DFT results

- monoclinic GeLa3S2 (C2/c): DFT (r2SCAN) volume 27.4 Å³ per atom
- rhombohedral AgAl4Co2 (R-3m), spins ferromagnetic: DFT-PBEsol lattice constant a 2.782 Å, lattice constant c 43.09 Å, density 5.757 g/cm³, mean distance to the nearest neighbour 2.478 Å
- rhombohedral La2MgS6Si (R-3): DFT (r2SCAN) hole mass (harmonic mean over directions) 0.576 m_e, shear modulus (Hill average) 19.37 GPa, Young's modulus (Hill average) 53.13 GPa, elastic constant C11 119.0 GPa, elastic constant C12 61.29 GPa
- cubic Al3Np (Pm-3m), +3% uniaxial strain along [110]: SCAN+rVV10 (remark: not the ground state) density of states within about 0.2 eV of the Fermi level 2.126 states/eV per atom, mean Fermi velocity 1.225 10⁵ m/s, spin polarisation near the Fermi level 77.64 %, largest spin moment on one atom 3.831 μB, energy relative to the unstrained cell 8.140 meV/atom, uniaxial stress, positive in tension 4.472 GPa [measured: unstrained Al3Np (Pm-3m): ordered moment = 1.3 μB (polycrystal, for Np, neutron diffraction and 237Np Mössbauer spectroscopy)]